DFT (PBE) gives a (10-11)-oriented GaAlO3 surface (R-3, rhombohedral) (4.1 Å thick layer) a calculated smallest direct gap of 2.477 eV. As measured, GaAlO3 (alloy, R-3c) has a band gap of 6.45 eV (film, XPS energy-loss onset).